Simulation summary

Calculations on La4RhAg3 [Pmm2] (-1.5% biaxial strain in the (100) plane) with HSE yield a volume of 27.7 Å3/atom.
Calculations on Zr3P [I-4] with r²SCAN yield a volume of 19.8 Å3/atom.
With LDA+U, we obtain for cubic CaVO3 a volume of 10.5 Å3/atom.
Calculations on HfCo2Al [P4/mmm] with MACE-MPA-0 (machine-learned potential) yield a volume of 13.6 Å3/atom.
Calculations on In7N3As3Sb [Imm2] with GGA-PBEsol yield a volume of 22.7 Å3/atom.
With GGA-PBEsol, we obtain for GaNbO4 [C2/m] (+4.5% biaxial strain in the (001) plane) a volume of 13.2 Å3/atom. In the lab, unstrained GaNbO4 (C2) shows a volume of 12.59 Å³/atom (diffraction).
With GGA-PBEsol, we obtain for MnCoNi4 [Pmmm] a volume of 10.5 Å3/atom.
Calculations on Al5GaN5As [P1] (+1.2% biaxial strain in the (001) plane) with PET-MAD-S 1.6 (machine-learned potential) yield a volume of 12.4 Å3/atom.